| compound | space group | case | theory | remark | calculated direct band gap [eV] | lab value |
|---|---|---|---|---|---|---|
| Sn2RbBr5 | I4/mcm, #140 | at the r2SCAN+rVV10 geometry | an optimally tuned hybrid with spin-orbit coupling | - | 3.97 | optical gap 3.2 eV (powder, optical spectroscopy) |
| BaY2ZnO5 | Pnma | - | PBE0 | - | 5.48 | - |
| RbCu2VS4 | Ama2 | - | optB86b-vdW | - | 1.22 | band gap 1.45 eV (optical measurement) |
| K2Si2O5 (dipotassium disilicate) | Cc, #9 | - | r²SCANh | - | 5.96 | - |
| rhombohedral CsGeCl3 | R3m | - | HSE06 | - | 3.13 | - |
| AgI | F-43m | - | r²SCAN0 | - | 3.45 | band gap 2.8 eV (zincblende) |
| Pb2RbBr5 | I4/mcm, #140 | - | r2SCAN | - | 3.61 | optical gap 3.42 eV (polarized optical absorption edge) |
| antifluorite dilithium selenide | Fm-3m, #225 | - | optB88-vdW | - | 3.46 | - |
| Ba6Al4(B6O13)(B6O14)(BO3)2 | P-1 | on the r2SCAN structure | LC-ωPBE | - | 11.84 | - |
| TiS3 (titanium trisulphide) | P2_1/m, #11 | at the r2SCAN+rVV10 geometry | G₀W₀@HSE06 | - | 1.29 | band gap 1.07 eV (optical absorption) |
| PdErSb | F-43m, #216 | - | LDA | 4f levels left out | 1.05 | - |
| zinc-blende BP | F-43m | - | MS2 | - | 4.25 | BP (F-43m): smallest direct gap 4.25 eV (film, photo- and electroreflectance) |
| Ca4LaO(BO3)3 (LaCOB) | Cm, #8 | - | AM05 | - | 4.43 | - |
| alpha-trizinc diphosphide | - | r²SCAN-relaxed geometry | G₀W₀@r²SCAN, plus r²SCAN's shift by spin-orbit coupling | - | 1.20 | band gap 1.5 eV (300 K, direct) |
| rhombohedral titanium(III) fluoride | R-3c, #167 | - | r²SCAN0 | - | 4.00 | - |
| orthorhombic dicalcium germanide | - | r²SCAN-relaxed geometry | PBE0 | - | 1.32 | - |
| CaAlSiN3 (calcium aluminum silicon nitride) | Cc, #9 | - | RPBE | - | 3.50 | CaAlSiN3 (orthorhombic, Cmc21): band gap 4.91 eV |
| In2Te3 (diindium tritelluride) | Imm2, #44 | at the r2SCAN+rVV10 geometry | QSGW | - | 1.40 | In2Te3 (F-43m): smallest direct gap 1.14 eV (298 K) |
| Cs3Sb2I9 (caesium antimony iodide) | P-3m1, #164 | - | HSE06, corrected for spin-orbit coupling | - | 1.87 | - |
| CuDy2BaO5 | Pnma, #62 | - | r²SCANh | 4f levels left out | 3.00 | - |
| NaInTe2O6 | Pbca, #61 | r²SCAN-relaxed geometry | G₀W₀@r²SCAN, plus r²SCAN's shift by spin-orbit coupling | - | 5.07 | - |
| Cu2ZnGeSe4 | I-4 | on the r2SCAN structure | CAM-B3LYP | - | 3.49 | band gap 1.38 eV (powder, diffuse reflectance) |
| BiSeI (bismuth selenide iodide) | Pnma, #62 | - | revPBE | it relaxed far from the starting structure | 1.99 | BiSeI (Pnma): smallest direct gap 1.39 eV (film, room-temperature photoluminescence peak) |
| Pb3O4 (lead tetroxide) | P4_2/mbc, #135 | - | HSE06, corrected for spin-orbit coupling | - | 2.14 | - |
| AgTaO3 (silver tantalate) | R3c, #161 | - | r²SCANh | - | 3.30 | - |
| α-manganese monosulfide | Fm-3m, #225 | r²SCAN-relaxed geometry | G₀W₀@HSE06 | - | 3.91 | - |
| Ca10Ge16B6O51 | Pba2, #32 | - | r²SCAN+rVV10 | - | 3.87 | - |
| CsCl-type caesium bromide | Pm-3m, #221 | - | r²SCANh | - | 5.82 | band gap 7.3 eV |
| Ta2Tl4S11 | P-1, #2 | - | HSE06 | - | 2.41 | - |
| A15 V3Sn | Pm-3n | - | HSE06+D3 | - | 0.46 | - |
| HgF (mercury(I) fluoride) | I4/mmm, #139 | - | PBE0 | - | 4.56 | - |
| zero-dimensional perovskite tetracesium lead hexabromide | - | - | HSE06+D3 | - | 4.72 | optical gap 3.9 eV (Pb2+ A-band transition energy) |